Within r2SCAN meta-GGA, In3PSb2 (P3m1) is found to have a volume per atom of 32.0 Å3/atom.
MoS₄Zr (Pm, No. 6) (+3% biaxial strain in (001), no Poisson relaxation) was studied in GFN1-xTB (tight binding) (remark: doubtful: it relaxed to a cell whose proportions differ from the given one's by over 8%), where its calculated min. direct gap equals 0.246 eV.
AsBa₂O₆Ta (Fm3̄m, No. 225) was studied in DFT (PBEsol) (remark: without LO-TO splitting), where its ω_max(Γ) equals 774 cm^-1.
Measurements on YInO3 (P63cm) at ambient pressure find a band gap of 3.8 eV (powder, diffuse reflectance edge). YInO3 (Pnma) (at 3 GPa) was studied in HSE06 hybrid DFT, where its calculated energy gap equals 4.44 eV.
Within AM05, C₄Si₃Ti (R3m, No. 160) is found to have a directional harmonic mean hole mass ⟨1/m_h*⟩⁻¹ of 0.738 mₑ.
Ag2Au (Immm) was studied in DFT (PBEsol), where its electronic DOS in a window of about ±0.2 eV centered on the Fermi energy equals 0.264 states/eV per atom, its avg. Fermi velocity v_F equals 11.53 10⁵ m/s, its Drude plasma energy ħω_p averaged over directions equals 8.153 eV and its mean ρ_0 × λ over crystal directions equals 9.816 10⁻¹⁶ Ω m².
Within r2SCAN meta-GGA, calcium fluorobromide (F4̄3m, No. 216) is found to have an average high-frequency dielectric constant of 2.781, a n_∞ (orientational average) of 1.668 and an optical anisotropy Δn (n_e − n_o) of 0.000.
Within PBEsol+D3, F₆HgRb₂Zn (Fm3̄m, No. 225) is found to have a heat of formation of -2.32 eV per atom.